First-principles data

At the DFT (PBEsol) level, ZnCdBeSe$_{3}$ in P3m1 (remark: doubtful) shows an average ε$_{∞}$ of 7.193 and a n$_{avg}$ (long-wavelength limit, mean over directions) of 2.682. According to DFT (PBEsol), zinc-blende cadmium sulphide in F$\bar{4}$3m (-1.5% (110) biaxial strain, out-of-plane dimension fixed) (remark: doubtful) has an average ε$_{∞}$ of 6.389 and a n$_{avg}$ (long-wavelength limit, mean over directions) of 2.528. Experimentally, unstrained CdS (hawleyite, F-43m) has a refractive index of 2.5 (at 589 nm). Experimentally, unstrained CdS (zincblende, F-43m) has an electronic permittivity of 5.27. At the DFT (PBE) level, CuLiS in P6$_{3}$/mmc (+1% (0001) biaxial strain) (remark: doubtful) shows an average ε$_{∞}$ of 8.635 and a n$_{avg}$ (long-wavelength limit, mean over directions) of 2.938. At the PBE+D3(BJ) level, ordered In$_{0.5}$Ga$_{0.5}$S in P$\bar{6}$m2 (P = 1 GPa) (remark: doubtful) shows an average ε$_{∞}$ of 7.070. At the DFT-LDA level, ordered W$_{0.5}$Mo$_{0.5}$S$_{2}$ in P$\bar{6}$m2 (+2.25% (0001) biaxial strain) shows an average ε$_{∞}$ of 12.67. At the DFT (PBEsol) level, zirconium disulfide in Pca2$_{1}$ (-0.75% axial strain in the [100] direction) (remark: doubtful) shows an average ε$_{∞}$ of 13.46 and a n$_{avg}$ (long-wavelength limit, mean over directions) of 3.669. When unstrained ZrS2 (CdI2 type, P-3m1) is measured, the electronic permittivity is 9.23 (in the basal plane, 298 K, infrared reflectance). When unstrained ZrS2 (P-3m1) is measured, the refractive index is 3.14 (at 589 nm, middle principal value). At the DFT (PBEsol) level, ordered GaP$_{0.5}$As$_{0.5}$ in P3m1 (-3% (0001) biaxial strain) (remark: doubtful) shows an average ε$_{∞}$ of 11.30. According to DFT (PBEsol), Zn$_{2}$PI in P3m1 (remark: doubtful) has an average ε$_{∞}$ of 7.487 and a n$_{avg}$ (long-wavelength limit, mean over directions) of 2.736. At the DFT (PBEsol) level, K2NaGaAs2 in Ibam (remark: doubtful) shows an average ε$_{∞}$ of 7.827 and a n$_{avg}$ (long-wavelength limit, mean over directions) of 2.798. According to DFT (PBE), CeOS in F$\bar{4}$3m (remark: doubtful) has an average ε$_{∞}$ of 12.14 and a n$_{avg}$ (long-wavelength limit, mean over directions) of 3.484. At the DFT (PBEsol) level, ordered Mg$_{0.5}$Cd$_{0.25}$Zn$_{0.25}$S in C2/m (remark: doubtful) shows an average ε$_{∞}$ of 7.139 and a n$_{avg}$ (long-wavelength limit, mean over directions) of 2.672. At the r2SCAN+D3(BJ)-ATM level, HfIn$_{2}$MgO$_{6}$ in P$\bar{3}$m1 (+1.5% axial strain in the [11$\bar{2}$0] direction) shows an average ε$_{∞}$ of 4.347 and a n$_{avg}$ (long-wavelength limit, mean over directions) of 2.085. According to DFT (PBE), magnesium oxide (P = 5 GPa) has an average ε$_{∞}$ of 3.188, a n$_{avg}$ (long-wavelength limit, mean over directions) of 1.785 and a birefringence (n$_{e}$ − n$_{o}$) of 0.000. In the lab, MgO (Fm-3m) at ambient pressure shows a refractive index of 1.74 (mean index). In the lab, MgO (rocksalt, Fm-3m) at ambient pressure shows an electronic permittivity of 2.95 (single crystal, 295 K, infrared reflectance). According to DFT (PBE), CuAu-ordered In$_{0.5}$Ga$_{0.5}$P in P$\bar{4}$m2 (-2% (001) biaxial strain) (remark: doubtful) has an average ε$_{∞}$ of 11.33. According to DFT (PBEsol), ordered In$_{0.75}$Al$_{0.25}$P in R3m (remark: doubtful) has an average ε$_{∞}$ of 10.44 and a n$_{avg}$ (long-wavelength limit, mean over directions) of 3.232. According to DFT (PBEsol), TiNiSi in F-43m (remark: doubtful) has an average ε$_{∞}$ of 21.31 and a n$_{avg}$ (long-wavelength limit, mean over directions) of 4.617. According to DFT (PBE), barium selenide in Fm$\bar{3}$m (in the SrSe lattice) has an average ε$_{∞}$ of 5.836, a n$_{avg}$ (long-wavelength limit, mean over directions) of 2.416 and a birefringence (n$_{e}$ − n$_{o}$) of 0.000. As measured, unstrained BaSe (B1, Fm-3m) has a refractive index of 2.268 (at 589 nm). As measured, unstrained BaSe (rock-salt, Fm-3m) has an electronic permittivity of 4.9. According to PBE+D3(BJ), ZnSe in P4/nmm (+3% biaxial strain in the (001) plane, other dimensions held) (remark: doubtful) has an average ε$_{∞}$ of 7.389. Measurements on unstrained ZnSe (zincblende, F-43m) find an electronic permittivity of 6.1. At the PBE+D3(BJ) level, gallium nitride shows an average ε$_{∞}$ of 5.767 and a n$_{avg}$ (long-wavelength limit, mean over directions) of 2.401. Experiment gives GaN (P63mc) an electronic permittivity of 5.35 and a refractive index of 2.3 (wurtzite, 300 K). At the DFT (PBE) level, GaScYN$_{3}$ in P3m1 shows an average ε$_{∞}$ of 9.545. According to DFT (PBEsol), wurtzite H$_{4}$NF has an average ε$_{∞}$ of 1.830, a n$_{avg}$ (long-wavelength limit, mean over directions) of 1.353 and a birefringence (n$_{e}$ − n$_{o}$) of 0.001. Measurements on H4NF (P63mc) find a refractive index of 1.315 (solid, at 589 nm, hexagonal). According to r2SCAN meta-GGA, In$_{6}$P$_{5}$As in P3m1 (remark: doubtful) has an average ε$_{∞}$ of 10.04. At the DFT (PBEsol) level, zinc oxide (remark: doubtful) shows an average ε$_{∞}$ of 5.633. Measurements on it find an electronic permittivity of 3.7 (optical frequencies). At the DFT (PBEsol) level, 6H-BTO shows an average ε$_{∞}$ of 6.100 and a n$_{avg}$ (long-wavelength limit, mean over directions) of 2.470. As measured, it has a refractive index of 2.2 (hexagonal, mean index). As measured, BaTiO3 (tetragonal perovskite, P4mm) has an electronic permittivity of 5.3 (single crystal, ellipsometry).